DFT results

Formula, Space group, Case, Method, Remark, Result, expt.
HfV2O6, #21, ferromagnetic order, PBE, -, cell length a 5.646 angstrom; lattice parameter b 10.29 angstrom; unit-cell parameter c 6.414 angstrom; theoretical density 3.355 g/cc; average nearest-neighbor distance ⟨dNN⟩ 1.800 angstrom, -
In2GaNAs2, P3m1, at 1.5 GPa, PBE, -, cell length a 3.973 angstrom; unit-cell parameter c 10.02 angstrom; theoretical density 5.616 g/cc; average nearest-neighbor distance ⟨dNN⟩ 2.380 angstrom; d_min(Ga–first shell) 2.337 angstrom; d_max from Ga to its first coordination shell 2.474 angstrom, -
ordered SnS1.25Se0.75, -, isolated sheet, LDA, -, cell length a 7.336 angstrom; average nearest-neighbor distance ⟨dNN⟩ 2.584 angstrom; thickness excluding van der Waals radii 3.059 angstrom; d_min(Sn–first shell) 2.553 angstrom; d_max from Sn to its first coordination shell 2.663 angstrom, -
CdMnSeTe, #160, uniaxial strain ∥ [0001]: +2%, PBEsol, not the ground state, cell length a 4.336 angstrom; unit-cell parameter c 21.55 angstrom; theoretical density 5.308 g/cc; average nearest-neighbor distance ⟨dNN⟩ 2.629 angstrom; d_min(Se–first shell) 2.581 angstrom; d_max from Se to its first coordination shell 2.644 angstrom, -
barium indium niobate, #123, at a pressure of 3 GPa, PBE, -, cell length a 4.144 angstrom; unit-cell parameter c 8.438 angstrom; theoretical density 6.628 g/cc; average nearest-neighbor distance ⟨dNN⟩ 2.185 angstrom; d_min(In–first shell) 2.072 angstrom; d_max from In to its first coordination shell 2.291 angstrom, -
PbZrO3, Amm2, +2.4% biaxial strain in the (001) plane, PBE, -, cell length a 4.263 angstrom; lattice parameter b 6.067 angstrom; unit-cell parameter c 5.953 angstrom; theoretical density 7.473 g/cc; average nearest-neighbor distance ⟨dNN⟩ 2.124 angstrom; d_min(Zr–first shell) 2.039 angstrom, "PbZrO3 (Amm2): a = 4.134, b = 5.89, c = 5.897 Å (diffraction, on the paper's own axes); unstrained PbZrO3 (Pbam): density 8.3 g/cm³"
Co2PdNiGe4, #6, uniaxial strain ∥ [010]: +2%, PBEsol, -, cell length a 5.276 angstrom; lattice parameter b 3.471 angstrom; unit-cell parameter c 5.964 angstrom; theoretical density 8.721 g/cc; average nearest-neighbor distance ⟨dNN⟩ 2.349 angstrom; d_min(Ni–first shell) 2.360 angstrom, -
Mn2Au, #63, -, PBEsol, -, cell length a 3.608 angstrom; lattice parameter b 11.74 angstrom; theoretical density 11.89 g/cc; average nearest-neighbor distance ⟨dNN⟩ 2.576 angstrom; d_min(Mn–first shell) 2.509 angstrom, -
Re2RuPtSi2, #31, ε_biax = +1.6% in the (010) plane, PBEsol, -, cell length a 4.004 angstrom; lattice parameter b 5.723 angstrom; unit-cell parameter c 7.203 angstrom; theoretical density 14.58 g/cc; average nearest-neighbor distance ⟨dNN⟩ 2.382 angstrom; d_min(Re–first shell) 2.441 angstrom, -
marcasite-type ruthenium diphosphide, -, at a pressure of 8 GPa, PBEsol, -, cell length a 5.065 angstrom; lattice parameter b 5.819 angstrom; unit-cell parameter c 2.817 angstrom; theoretical density 6.520 g/cc; average nearest-neighbor distance ⟨dNN⟩ 2.247 angstrom; d_min(Ru–first shell) 2.311 angstrom, "RuP2 (Pnnm): a = 5.117, b = 5.891, c = 2.871 Å (diffraction, on the paper's own axes); RuP2 (loellingite, Pnnm) at ambient pressure: density 6.26 g/cm³ (298 K)"
ordered Zr0.5Ti0.5O2, #115, at a pressure of 5 GPa, PBEsol, -, cell length a 3.461 angstrom; unit-cell parameter c 5.076 angstrom; theoretical density 5.546 g/cc; average nearest-neighbor distance ⟨dNN⟩ 1.982 angstrom; d_min(O–first shell) 1.953 angstrom; d_max from O to its first coordination shell 2.012 angstrom, "Zr0.5Ti0.5O2 (orthorhombic, Pbcn) at ambient pressure: density 5.06 g/cm³"
CoCu2Al, #71, ε_biax = +0.75% in the (001) plane, PBEsol, -, cell length a 2.806 angstrom; lattice parameter b 4.022 angstrom; unit-cell parameter c 8.259 angstrom; theoretical density 7.591 g/cc; average nearest-neighbor distance ⟨dNN⟩ 2.452 angstrom; d_min(Cu–first shell) 2.452 angstrom, -
Fe2Cu2InAl, #187, -, PBE, -, cell length a 4.285 angstrom; unit-cell parameter c 5.293 angstrom; theoretical density 7.507 g/cc; average nearest-neighbor distance ⟨dNN⟩ 2.451 angstrom; d_min(In–first shell) 2.474 angstrom; d_max from In to its first coordination shell 2.865 angstrom, -
MnFe2, Fmmm, -1.5% biaxial strain in the (001) plane, PBEsol, -, cell length a 2.719 angstrom; lattice parameter b 3.853 angstrom; unit-cell parameter c 12.02 angstrom; theoretical density 8.792 g/cc; average nearest-neighbor distance ⟨dNN⟩ 2.358 angstrom; d_min(Mn–first shell) 2.358 angstrom, -
Ba2CoS2Br2, #139, alternating spin-up and spin-down (001) planes, PBE, -, cell length a 4.746 angstrom; unit-cell parameter c 17.41 angstrom; theoretical density 4.720 g/cc; average nearest-neighbor distance ⟨dNN⟩ 2.821 angstrom, -
WRuO4, P-421m, +2% biaxial strain in the (001) plane, PBEsol, -, cell length a 4.854 angstrom; unit-cell parameter c 5.558 angstrom; theoretical density 8.850 g/cc; average nearest-neighbor distance ⟨dNN⟩ 1.951 angstrom; d_min(O–first shell) 1.902 angstrom; d_max from O to its first coordination shell 2.078 angstrom, -
WCrB8, #12, -, PBEsol, -, cell length a 7.440 angstrom; lattice parameter b 2.904 angstrom; unit-cell parameter c 7.406 angstrom; theoretical density 6.766 g/cc; average nearest-neighbor distance ⟨dNN⟩ 1.831 angstrom; lattice angle β of the conventional cell 98.55 degrees, -
Ir2Ni2SiGe3, Pm, at 16 GPa, PBEsol, -, cell length a 5.380 angstrom; lattice parameter b 3.286 angstrom; unit-cell parameter c 5.865 angstrom; theoretical density 11.98 g/cc; average nearest-neighbor distance ⟨dNN⟩ 2.328 angstrom; d_min(Ge–first shell) 2.314 angstrom, -
SbVBr8, #3, ε_biax = -3% in the (010) plane, PBE+D3(BJ), -, cell length a 6.230 angstrom; lattice parameter b 7.851 angstrom; unit-cell parameter c 6.366 angstrom; theoretical density 4.567 g/cc; average nearest-neighbor distance ⟨dNN⟩ 2.476 angstrom; d_min(V–first shell) 2.318 angstrom, -
Hf4CP4, I4/mmm, -, PBEsol, -, cell length a 4.534 angstrom; unit-cell parameter c 20.23 angstrom; theoretical density 6.786 g/cc; average nearest-neighbor distance ⟨dNN⟩ 2.419 angstrom, -
SnFeGe, #46, ferromagnetic order, PBE, -, cell length a 5.134 angstrom; lattice parameter b 6.272 angstrom; unit-cell parameter c 6.244 angstrom; theoretical density 8.165 g/cc; average nearest-neighbor distance ⟨dNN⟩ 2.627 angstrom, -
Pt2NiCu3, #8, ε_biax = -3% in the (001) plane, PBEsol, -, cell length a 12.87 angstrom; lattice parameter b 2.587 angstrom; unit-cell parameter c 4.500 angstrom; theoretical density 14.65 g/cc; average nearest-neighbor distance ⟨dNN⟩ 2.470 angstrom; d_min(Ni–first shell) 2.440 angstrom, -
BaMgSe2, #166, at a pressure of 6 GPa, PBE, -, cell length a 4.147 angstrom; unit-cell parameter c 20.52 angstrom; theoretical density 5.209 g/cc; average nearest-neighbor distance ⟨dNN⟩ 2.859 angstrom, -
PdCuSn8, #21, uniaxial strain ∥ [100]: -1.2%, PBE, -, cell length a 6.418 angstrom; lattice parameter b 11.89 angstrom; unit-cell parameter c 6.474 angstrom; theoretical density 7.523 g/cc; average nearest-neighbor distance ⟨dNN⟩ 2.807 angstrom; d_min(Cu–first shell) 2.798 angstrom, -